First-principles data

r²SCAN run on tetragonal Cu4NiAl5 (space group P4/mmm) finished: calculated energy gap = 0.00 eV
r2SCAN-L run on BeAg2SnSe4 (space group I-4) finished: calculated energy gap = 0.73 eV
r²SCAN run on tetragonal Sr4Sn3O10 (space group I4/mmm), (100) biaxial strain, ε = +1.6% finished: calculated energy gap = 2.37 eV
HSE run on trigonal In3Al3P2As4 (space group P3m1) finished: calculated energy gap = 1.38 eV
HSEsol run on Ge3As2Sb (space group C2/m) finished: calculated energy gap = 0.55 eV
BLYP run on Ru2Ge3 (space group R-3c) (remark: doubtful: the gap is so narrow that the bands may be crossed or inverted) finished: calculated energy gap = 0.14 eV [measured: Ru2Ge3 (tetragonal (high-temperature), P-4c2): band gap 0.34 eV (high-temperature phase, from resistivity, resistivity vs temperature)]
AM05 run on cubic CsTlCl3 (space group Pm-3m) finished: calculated energy gap = 0.00 eV [measured: CsTlCl3 (perovskite): optical gap 2.5 eV (approximate)]
GGA-PBEsol run on CeVO4 (space group C2/c), on the lattice of CeNbO4 finished: calculated energy gap = 0.00 eV [measured: unstrained CeVO4 (I41/amd): band gap 1.8 eV (powder, diffuse reflectance)]
HSE run on monoclinic SiO2 (space group P21/c), (001) biaxial strain, ε = -1% finished: calculated energy gap = 7.53 eV [measured: unstrained SiO2 (amorphous, fused silica): band gap 9.0 eV (298 K)]
GGA-PBEsol run on tetragonal CaTiO3, (001) biaxial strain, ε = -4.5% finished: calculated energy gap = 2.25 eV [measured: unstrained CaTiO3 (Pnma): band gap 3.4 eV (single crystal)]
r²SCAN run on K3NiO2 (space group P42/mnm), -2% biaxial strain in the (110) plane finished: calculated energy gap = 0.00 eV
HSEsol run on trigonal MgGeF6 (space group P-31c) finished: calculated energy gap = 8.38 eV
MS-B86bl run on cubic Cr4CoRh (space group F-43m) finished: calculated energy gap = 0.00 eV
rVV10 run on AgPbOBr (space group P4/nmm), at 1 GPa finished: calculated energy gap = 0.00 eV
r2SCAN+rVV10 run on orthorhombic Ti3Ni3Ge2Si (space group Imm2) finished: calculated energy gap = 0.76 eV
OFR2 run on ZrTl6 (space group Fm-3m) finished: calculated energy gap = 0.00 eV
r²SCAN run on hexagonal LaYNi4Ga2 (space group P-6m2), (0001) biaxial strain, ε = +2.4% finished: calculated energy gap = 0.00 eV
DSH run on monoclinic InGa5Al2As8 (space group C2), under 1.5 GPa finished: calculated energy gap = 1.78 eV
vdW-DF2 run on Sr2Sc2O5 (space group P4/mmm), -3% uniaxial strain along [100] finished: calculated energy gap = 2.09 eV
HSE run on tetragonal AgZnNbO4 (space group I-4), +1.5% biaxial (001) strain at constant perpendicular cell length finished: calculated energy gap = 3.74 eV
r²SCAN run on rock-salt CaS (space group Fm-3m) finished: calculated energy gap = 2.81 eV [measured: band gap 4.4 eV]
GGA-PBEsol run on orthorhombic LiNi5 (space group Cmmm) finished: calculated energy gap = 0.00 eV
SCAN run on tetragonal Cs2GeClBr5 (space group I4mm) finished: calculated energy gap = 1.44 eV
r²SCAN run on TiNb4 (space group C2/m), +0.8% uniaxial strain along [100] finished: calculated energy gap = 0.00 eV